Calculated properties

crystal & symmetry & case & expt. & functional & remark & result \\
\hline
GaRu$_{6}$Ge & P$\bar{6}$m2 & - & - & HISS & doubtful: the average over energy may be far from the value at the Fermi level itself, and can even change the other way & density of states within about 0.4 eV of the Fermi level 0.851 states/eV per atom \\
LuGe & P2$_{1}$/m & - & - & SCAN & - & density of states within about 0.4 eV of the Fermi level 0.425 states/eV per atom \\
TaVO$_{4}$ & I$\bar{4}$m2 & neutral point defect Va$_{\mathrm{O}}$ (next to 1 Ta and 2 V), 30-atom supercell & - & DFT (r2SCAN) & - & density of states within about 0.4 eV of the Fermi level 0.209 states/eV per atom; spin polarisation near the Fermi level 72.78 %; net spin moment of the cell 11.52 μB; largest spin moment on one atom 1.863 μB \\
V$_{3}$MoS$_{8}$ & P1 & - & - & DFT (LDA) & - & density of states within about 0.4 eV of the Fermi level 0.542 states/eV per atom; spin polarisation near the Fermi level -10.24 %; largest spin moment on one atom 0.883 μB \\
Ti4V2C3N3 & P3m1 & neutral C-on-N antisite (site 2 of 3), 48-atom cell & - & DFT-PBEsol & doubtful: the cell may not be fully relaxed & density of states within about 0.4 eV of the Fermi level 0.426 states/eV per atom \\
MnPd$_{3}$S$_{4}$ & P4$_{2}$/m & - & - & BEEF-vdW & - & density of states within about 0.4 eV of the Fermi level 0.441 states/eV per atom; spin polarisation near the Fermi level -2.47 %; largest spin moment on one atom 3.952 μB \\
NbHf$_{6}$C$_{4}$N$_{3}$ & Cm & neutral point defect Vac$_{\mathrm{Hf}}$ (site 5 of 6), 42-atom supercell & - & SG4 & doubtful: the cells may differ in a second way, such as a distortion that only some of them made, so their differences needn't come from the stated change & density of states within about 0.4 eV of the Fermi level 0.206 states/eV per atom \\
L12-ordered Pt$_{3}$Co & - & point defect Zr$_{\mathrm{Pt}}$, 1/24 substitution & - & HISS & - & density of states within about 0.4 eV of the Fermi level 0.411 states/eV per atom; spin polarisation near the Fermi level -2.90 %; net spin moment of the cell 25.03 μB; largest spin moment on one atom 2.532 μB \\
Y2Cu3GaGe4 & P-4m2 & - & - & BEEF-vdW & - & density of states within about 0.4 eV of the Fermi level 0.232 states/eV per atom \\
AlTi$_{4}$C$_{3}$ & P6$_{3}$/mmc & point defect B$_{\mathrm{C}}$ (site 1 of 2), doped with 16.7% boron & - & TM & - & density of states within about 0.4 eV of the Fermi level 0.374 states/eV per atom \\
GaLa$_{3}$O & R$\bar{3}$m & point defect S$_{\mathrm{O}}$, 1/7 substitution & - & MS0 & - & density of states within about 0.4 eV of the Fermi level 0.665 states/eV per atom \\
B2 AlIr & Pm$\bar{3}$m & - & - & AM05 & - & density of states within about 0.4 eV of the Fermi level 0.371 states/eV per atom \\
Ba3SrZn8Al2Sn6 & Fmm2 & - & - & r2SCAN+SOC & doubtful & density of states within about 0.4 eV of the Fermi level 0.237 states/eV per atom \\
Al$_{3}$MgCa$_{2}$ & R$\bar{3}$m & - & - & TM & - & density of states within about 0.4 eV of the Fermi level 0.553 states/eV per atom \\
SnGaZnSb$_{3}$ & Imm2 & neutral point defect Vac$_{\mathrm{Sb}}$ (next to 2 Sn and 2 Zn), 30-atom supercell & - & HSEsol & - & density of states within about 0.4 eV of the Fermi level 0.153 states/eV per atom \\
NbZrHf$_{2}$S$_{8}$ & P$\bar{3}$m1 & point defect P$_{\mathrm{S}}$ (site 1 of 4), 1/24 substitution & - & r2SCAN+D3(BJ) & - & density of states within about 0.4 eV of the Fermi level 0.278 states/eV per atom \\
Sn$_{2}$Pd$_{6}$P & P31m & point defect As$_{\mathrm{Sn}}$, 1/12 substitution & - & DFT-PBEsol & - & density of states within about 0.4 eV of the Fermi level 0.278 states/eV per atom \\
In$_{3}$Au$_{4}$Ba$_{2}$Sb & P$\bar{4}$m2 & neutral point defect Vac$_{\mathrm{Ba}}$, 30-atom supercell & - & DFT (r2SCAN) & - & density of states within about 0.4 eV of the Fermi level 0.464 states/eV per atom \\
ZrRh6Ge4 & P-6m2 & neutral C interstitial, 33-atom cell & - & DFT (r2SCAN) & - & density of states within about 0.4 eV of the Fermi level 0.424 states/eV per atom \\
Ru2Ni5Ge2Si2 & P3m1 & Cu substituting for Ni (next to 1 Ge, 3 Ni, 6 Ru and 4 Si), 1 in 15 & - & DFT (r2SCAN) & - & density of states within about 0.4 eV of the Fermi level 0.502 states/eV per atom \\
Mg$_{3}$Ba$_{2}$Si$_{4}$ & C2/m & point defect Al$_{\mathrm{Mg}}$ (site 2 of 3), doped with 8.33% aluminum & - & hybrid DFT (HSE06) & - & density of states within about 0.4 eV of the Fermi level 0.241 states/eV per atom \\
Rh$_{4}$Co$_{4}$W & Cm & - & - & DFT (LDA) & - & density of states within about 0.4 eV of the Fermi level 1.403 states/eV per atom; spin polarisation near the Fermi level -26.53 %; largest spin moment on one atom 1.304 μB \\
BiAg$_{3}$Au$_{4}$ & Pmma & point defect Cd$_{\mathrm{Au}}$ (site 1 of 2), 1/16 substitution & - & hybrid DFT (HSE06) & - & density of states within about 0.4 eV of the Fermi level 0.239 states/eV per atom \\
Sn$_{4}$AgPd & P4/mmm & - & - & DFT-PBEsol & doubtful & density of states within about 0.4 eV of the Fermi level 0.463 states/eV per atom \\
4H-Ag & P6$_{3}$/mmc & point defect Cr$_{\mathrm{Ag}}$ (site 2 of 2), 1/36 substitution & - & r2SCAN+rVV10 & - & density of states within about 0.4 eV of the Fermi level 0.278 states/eV per atom; spin polarisation near the Fermi level 3.14 %; net spin moment of the cell 4.66 μB; largest spin moment on one atom 4.126 μB \\
FeSi & Pm$\bar{3}$m & point defect Mn$_{\mathrm{Fe}}$, 1/16 substitution & - & DFT (r2SCAN) & doubtful: the average over energy may be far from the value at the Fermi level itself, and can even change the other way & density of states within about 0.4 eV of the Fermi level 0.140 states/eV per atom \\
Mg$_{2}$Sr$_{2}$SiGe & P4mm & - & - & hybrid DFT (HSE06) & - & density of states within about 0.4 eV of the Fermi level 0.057 states/eV per atom \\
In$_{7}$AgBa$_{2}$ & P$\bar{4}$m2 & neutral point defect Vac$_{\mathrm{In}}$ (site 4 of 5), 30-atom supercell & - & DFT-PBEsol & doubtful: a label or description may not fit the structure that was computed & density of states within about 0.4 eV of the Fermi level 0.436 states/eV per atom \\
YPdGa2Al4 & P4/mmm & neutral Ga interstitial, 32-atom cell & - & DFT (LDA) & - & density of states within about 0.4 eV of the Fermi level 0.259 states/eV per atom \\
Zn$_{2}$Zr$_{3}$Sc$_{2}$ & R3m & neutral point defect Zr$_{\mathrm{Sc}}$ (6-fold site), 28-atom supercell & - & hybrid DFT (HSE06) & - & density of states within about 0.4 eV of the Fermi level 0.514 states/eV per atom \\
MnO & P42/mmc & - & MnO (rhombohedrally distorted rocksalt, antiferromagnetic, Fm-3m): ordered moment 4.55 μB (for Mn, 7.7 K, neutron powder diffraction) & hybrid DFT (HSE06) & - & density of states within about 0.4 eV of the Fermi level 0.120 states/eV per atom; spin polarisation near the Fermi level 51.75 %; largest spin moment on one atom 4.292 μB \\
MoTa$_{7}$ & P2/m & point defect W$_{\mathrm{Ta}}$ (site 2 of 4), 1/28 substitution & - & HSEsol & - & density of states within about 0.4 eV of the Fermi level 0.902 states/eV per atom \\